stannite-type Cu2CdGeTe4, external pressure of 1 GPa / HSE06 / volume 28.3 Å³/atom
Bi3S3O2 in I4/mmm, (001) in-plane biaxial strain of +0.8% / PET-OMat-S+D3(BJ) (machine-learned potential) / volume 20.6 Å³/atom; vs observed: unstrained Bi3S3O2 (I4/mmm): volume 20.31 Å³/atom (diffraction)
Sr2SSe in R3m / r²SCAN / volume 29.5 Å³/atom
Sn2TiO4 in P42/mbc / HSE06 / volume 15.4 Å³/atom
CaCuGa2Ge in I4mm / r2SCAN-L / volume 18.5 Å³/atom
TiZrGe in P4/nmm / MS0 / volume 18.3 Å³/atom
Sn3GeSi6 in R3m / r2SCAN+D3(BJ)-ATM / volume 24.3 Å³/atom
Ta3Cr in Immm / HISS / volume 16.5 Å³/atom
Na2AgP in Cmcm / r²SCAN / volume 21.5 Å³/atom
Mo4N3 in Cmmm / r2SCAN+D3(BJ) / volume 10.8 Å³/atom
Y2Rh2PbSi in Imma / GGA-PBEsol / volume 20.5 Å³/atom
CaZnP in C2/m, uniaxial [010] strain of +3% / HSE12s / volume 21.8 Å³/atom
AgAuCuPSe4 in I-4 / r²SCAN / volume 23.1 Å³/atom
ZnCd2Se3 in P3m1, uniaxial [0001] strain of -1% / PET-OMAD-S (machine-learned potential) / volume 26.1 Å³/atom
AcLaTl2Se3S in Pm / HSE06 / volume 33.0 Å³/atom
rhombohedral perovskite potassium niobate, uniaxial [11-20] strain of +1.5% / r²SCAN / volume 13.1 Å³/atom; vs observed: unstrained KNbO3 (P4mm): volume 12.98 Å³/atom (diffraction)
Cr3N in P6_322, (0001) in-plane biaxial strain of -1.5% / GGA-PBEsol / volume 9.7 Å³/atom
FrRbSe4 in C2/m / SG4 / volume 33.3 Å³/atom
Y2ZnIn in Fm-3m, (110) in-plane biaxial strain of +1.5% / GGA-PBEsol / volume 24.3 Å³/atom
CdHg2ZnTeS3 in Amm2 / r²SCAN / volume 26.4 Å³/atom
SnClBr3 in Cc / r2SCAN+D3(BJ) / volume 30.8 Å³/atom
BaLaCu4 in P6/mmm / PET-OMat-S (machine-learned potential) / volume 22.9 Å³/atom
NbGe in P2_13 / PET-OMat-S (machine-learned potential) / volume 17.3 Å³/atom
NiPtPd8Bi2 in C2/m / GGA-PBEsol / volume 15.7 Å³/atom